Simulation summary

WSiC2 [Pm], +1% uniaxial strain along [010]
functional: PBE
a-axis lattice constant: 5.678 angstrom
b-axis length: 3.178 angstrom
c: 13.14 angstrom
D_calc: 8.267 g/cm^3
average nearest-neighbour interatomic distance: 1.918 angstrom
minimum first-shell distance around Si: 1.843 angstrom

hexagonal BaIn₂SbP [P6₃mc, no. 186]
functional: PBE
average volume per atom: 33.1 Å3/atom

TaNbCN [P4/mmm], +1.2% biaxial strain in the (100) plane
functional: r2SCAN
calculated band gap: 0.00 eV

EuB6 [Pm-3m]
functional: LDA
net magnetization: 0.99 Bohr magnetons per atom
expt.: net moment 1 μB/atom

rutile germanium dioxide, -3% isotropic strain within the (001) plane
functional: rigid-ion Morse (force field)
average volume per atom: 9.0 Å3/atom
expt.: unstrained GeO2 (P42/mnm): volume 9.26 Å³/atom (diffraction)

trigonal Ga₆PAs₅ [P3m1, no. 156]
functional: PET-OMAD-S+D3(BJ) (machine-learned potential)
E_f: -0.28 eV per atom

monoclinic MnRhB₂P₂ [Pm, no. 6]
functional: PET-OMat-S (machine-learned potential)
remark: without LO-TO splitting
maximum zone-center phonon frequency (no LO-TO splitting): 648 1/cm

orthorhombic LuVIn [Fmm2, no. 42], -1.5% isotropic strain within the (010) plane
functional: PBEsol
net magnetization: 0.00 Bohr magnetons per atom

rhombohedral SnGe₃SSe₃ [R3m, no. 160]
functional: PBE
average volume per atom: 24.0 Å3/atom

Ti7Nb2 [P-6m2]
functional: r2SCAN
density of states N(E) averaged over approximately E_F ± 0.2 eV: 1.206 states/eV per atom

rhombohedral CdZn₄Te₅ [R3m, no. 160]
functional: PBEsol
average volume per atom: 29.1 Å3/atom

orthorhombic SiZr₃O₈ [Pmm2, no. 25]
functional: HSE06+D3(BJ)
calculated E_g (direct): 4.369 eV

monoclinic Mo₄S₃Se₃Te₂ [Pm, no. 6]
functional: SCAN
remark: doubtful: it includes the strain energy of another functional's geometry
E_f: -0.65 eV per atom

rhombohedral TiSiC₂ [R3m, no. 160], +3.6% strain applied along the [0001] axis
functional: PBEsol
a-axis lattice constant: 3.147 angstrom
c: 16.56 angstrom
D_calc: 3.506 g/cm^3
average nearest-neighbour interatomic distance: 1.944 angstrom
minimum first-shell distance around Ti: 2.002 angstrom
longest Ti–X distance (X = first-shell neighbor): 2.132 angstrom

orthorhombic Fe₄STe₃ [Amm2, no. 38]
functional: PBE+D3(BJ)
density of states N(E) averaged over approximately E_F ± 0.2 eV: 0.708 states/eV per atom
spin polarization P close to the Fermi level: 11.92 %
largest local spin magnetic moment μ_spin: 1.920 μ_B
energy per atom referenced to the Pmm2 structure: 4.63 meV atom⁻¹

Co3NiSi8 [Pm-3m]
functional: PBEsol
B_0: 190 GPa